{"formula": "Pt2Mo-type Ni2V", "case": "+0.8% biaxial strain in the (010) plane", "measured": "unstrained Ni2V (Immm): volume 11.57 Å³/atom (diffraction)", "xc": "r2SCAN meta-GGA", "volume per atom [Å³/atom]": 11.2}
{"formula": "AlB3N4", "sg": "P-4m2, No. 115", "case": "+1.5% uniaxial strain along [110]", "xc": "WC", "strain energy per atom [meV per atom]": 2.236, "uniaxial stress (+ tensile, − compressive) [GPa]": 7.080}